DFT results

| compound | symmetry | measured | method | result |
|---|---|---|---|---|
| Na2Ti3O7 | P21/m | - | r²SCAN+D4 | a-axis lattice constant 8.529 Å; b-axis lattice constant 3.777 Å; lattice constant c 9.115 Å; β 101.78 deg |
| Bi4GeTe7 | P-3m1 | a = 4.351 Å (trigonal) | BEEF-vdW | a-axis lattice constant 4.452 Å; lattice constant c 25.153 Å |
| L21 Cu2NiSn | - | a = 5.92 Å (Cu2AlMn type (L21)) | HSE06+D3 | a-axis lattice constant 5.915 Å |
| Mn3B4 | Immm | a = 2.96, b = 3.032, c = 12.86 Å (diffraction, on the paper's own axes) | PBE0 | a-axis lattice constant 2.995 Å; b-axis lattice constant 3.186 Å; lattice constant c 12.888 Å |
| diopside (calcium magnesium metasilicate) | - | a = 9.743, b = 8.923, c = 5.251 Å (on the paper's own axes) | MS2 | a-axis lattice constant 9.759 Å; b-axis lattice constant 8.901 Å; lattice constant c 5.249 Å; β 105.98 deg |
| Ba3Sr2Ti5O15 | C2/m, no. 12 | - | MS2 | a-axis lattice constant 16.769 Å; b-axis lattice constant 5.595 Å; lattice constant c 6.851 Å; β 105.80 deg |
| beta-lithium gallate | - | a = 5.406, c = 5.013 Å (on the paper's own axes) | r2SCAN | a-axis lattice constant 5.394 Å; b-axis lattice constant 6.350 Å; lattice constant c 5.007 Å |
| B20 MnSi | P213 | a = 4.548 Å (B20 (FeSi type)) | MS2 | a-axis lattice constant 4.493 Å |
| orthorhombic barium orthosilicate | - | a = 7.507, b = 5.811, c = 10.22 Å (powder XRD, on the paper's own axes) | PBEsol | a-axis lattice constant 7.459 Å; b-axis lattice constant 5.750 Å; lattice constant c 10.197 Å |
| β-sodium disulfide | - | a = 4.494, c = 10.228 Å (β, Li2O2 type, X-ray diffraction) | PBE | a-axis lattice constant 4.514 Å; lattice constant c 10.301 Å |
| smithsonite (zinc carbonate) | - | a = 4.653, c = 15.026 Å (smithsonite) | AM05 | a-axis lattice constant 4.663 Å; lattice constant c 15.000 Å |
| NaCl-type tin telluride | - | a = 6.285 Å (NaCl type (B1)) | r2SCAN | a-axis lattice constant 6.372 Å |
| YbIn3 | Pm-3m | a = 4.611 Å (diffraction) | vdW-DF2 | a-axis lattice constant 4.882 Å |
| skutterudite rhodium triantimonide | - | a = 9.229 Å | r2SCAN | a-axis lattice constant 9.316 Å |
| BaNiF4 (barium nickel fluoride) | Cmc21, no. 36 | a = 4.159, b = 14.492, c = 5.808 Å (296 K, diffraction, on the paper's own axes) | BLYP | a-axis lattice constant 4.231 Å; b-axis lattice constant 15.007 Å; lattice constant c 5.945 Å |
| CsGdZnTe3 | Cmcm, no. 63 | a = 4.416, b = 16.715, c = 11.699 Å (153 K, X-ray diffraction, on the paper's own axes) | optB88-vdW | a-axis lattice constant 4.448 Å; b-axis lattice constant 16.720 Å; lattice constant c 11.778 Å |
| Tl2SnS3 | C2/m, no. 12 | - | r²SCAN+D3 | a-axis lattice constant 23.069 Å; b-axis lattice constant 3.855 Å; lattice constant c 7.387 Å; β 93.07 deg |
| CeB6 (cerium hexaboride) | Pm-3m, no. 221 | a = 4.141 Å (cubic hexaboride) | revPBE | a-axis lattice constant 4.140 Å |
| D022 NbAl3 | I4/mmm | a = 3.844, c = 8.605 Å (D022) | r²SCAN+D3 | a-axis lattice constant 3.814 Å; lattice constant c 8.528 Å |
| Ca10Ge16B6O51 | Pba2, no. 32 | - | r²SCAN+D4 | a-axis lattice constant 15.078 Å; b-axis lattice constant 26.310 Å; lattice constant c 4.709 Å |
| zircon-type ytterbium orthovanadate | - | a = 7.04, c = 6.23 Å (diffraction) | BLYP | a-axis lattice constant 7.212 Å; lattice constant c 6.358 Å |
| beta-magnesium molybdate | - | - | revTPSS | a-axis lattice constant 10.339 Å; b-axis lattice constant 9.318 Å; lattice constant c 7.090 Å; β 107.24 deg |
| CoS2 | Pa-3 | a = 5.535 Å | vdW-DF2 | a-axis lattice constant 5.748 Å |
| chalcopyrite zinc tin arsenide | I-42d, no. 122 | a = 5.851, c = 11.704 Å (chalcopyrite, 298 K) | HSE06+D3 | a-axis lattice constant 5.799 Å; lattice constant c 11.621 Å |